GdRh2Si2 (I4/mmm): calculated and measured properties

Band gap. Calculations give 0.00 eV with r2SCAN+rVV10, 0.00 eV with r2SCAN meta-GGA and 0.00 eV with GGA-PBE. Experiment gives 0 eV (a metal, no gap).

Lattice constant c. Calculations give 9.963 Å with r2SCAN+D3, 9.999 Å with HSE06 hybrid DFT, 10.06 Å with GGA-PBE, 9.954 Å with r2SCAN0, 9.982 Å with r2SCAN+D4, 10.02 Å with r2SCAN meta-GGA, 10.06 Å with BEEF-vdW, 9.833 Å with HSE06+D3, 9.967 Å with GGA-PBEsol, 9.99 Å with r2SCANh, 10.07 Å with B3LYP, 10.07 Å with LAK, 9.897 Å with DFT-LDA and 9.983 Å with PBE0. Experiment gives 9.986 Å (ThCr2Si2-type tetragonal, powder X-ray diffraction).

Lattice constant a. Calculations give 4.038 Å with HSE06 hybrid DFT, 4.147 Å with BLYP, 4.038 Å with PBE0, 4.05 Å with vdW-DF3-opt2, 3.992 Å with DFT-LDA, 4.037 Å with r2SCAN+rVV10, 4.054 Å with rev-vdW-DF2, 4.036 Å with r2SCAN+D4, 4.071 Å with GGA-PBE, 4.096 Å with B3LYP, 4.023 Å with GGA-PBEsol, 4.088 Å with LAK, 4.015 Å with AM05 and 4.049 Å with r2SCAN meta-GGA. In the lab it is 4.042 Å (ThCr2Si2-type tetragonal, powder X-ray diffraction).